Computed values

Tl3PbNbO5 [Cm] by hybrid DFT (HSE06) -> ε(0) 104.7
hexagonal AlGaSeTe [P6_3mc, #186] by r2SCAN+D4 -> formation energy -0.60 eV atom⁻¹
monoclinic K4MgS3 [C2/m, #12] by hybrid DFT (HSE06) -> formation energy -1.24 eV atom⁻¹
rhombohedral Ca10Li2S18Si4Sr5 [R-3m, #166] by r2SCAN+rVV10 -> modulus of rigidity 37 GPa, E-modulus 92 GPa
tetragonal Al2O5S2Th2 [I4/mmm, #139] by DFT (r2SCAN) -> V/N 15.5 A^3/atom
SrAl2O(BO3)2 [P6322] by DFT (r2SCAN) -> V/N 13.9 A^3/atom [observed: SrAl2O(BO3)2 (R32): volume = 13.84 Å³/atom (diffraction)]
Hf2NbAl [Cmcm] by DFT (r2SCAN) -> V/N 19.3 A^3/atom
Sr2BiF2 [I4/mmm] by r2SCAN+rVV10 -> net magnetic moment μ 0.00 μ_B/atom
monoclinic B3BeMn(110) slab [P2/m, #10], spin-restricted by DFT (PBEsol) -> work function φ 5.06 eV
monoclinic AsBa2O12Rb3W2 [P2_1/m, #11] by r2SCAN0 (remark: without LO-TO splitting) -> highest Γ-point phonon frequency 990 cm^-1
Fe2TiSi [Fm-3m], temperature: 600, doping: 21 by scattering in proportion to the density of states in r2SCAN with spin-orbit coupling -> Seebeck coefficient at 600 K and an electron concentration of 10²¹ cm⁻³ with a scattering rate proportional to the density of states -211 μV/K, thermoelectric power for 10²¹ holes/cm³ at 600 K assuming a relaxation time inversely proportional to the density of states 16 μV/K
Mg3BeSi2O8 [R3] by r2SCAN, quasi-harmonic to first order -> average linear CTE at 300 K (r2SCAN) 1.7 ×10⁻⁶ K⁻¹, r²SCAN mean coefficient of linear thermal expansion (CLTE) between 300 and 1000 K 3.7 ×10⁻⁶ K⁻¹, r2SCAN-calculated mean Grüneisen constant at 300 K 0.27, r2SCAN thermal pressure coefficient at 300 K 0.64 MPa/K
cubic BS3Y4 [Pm-3m, #221] by DFT (PBEsol) -> modulus of rigidity 67 GPa, E-modulus 165 GPa
cubic Ag2LiZn [Fm-3m, #225] by DFT (r2SCAN) -> formation energy -0.16 eV atom⁻¹
tetragonal AgLaMn2O9Sr3 [I4mm, #107] by r2SCAN+U -> V/N 13.2 A^3/atom
La2NiP2 [P63/mmc] by DFT (r2SCAN) -> formation energy -1.47 eV atom⁻¹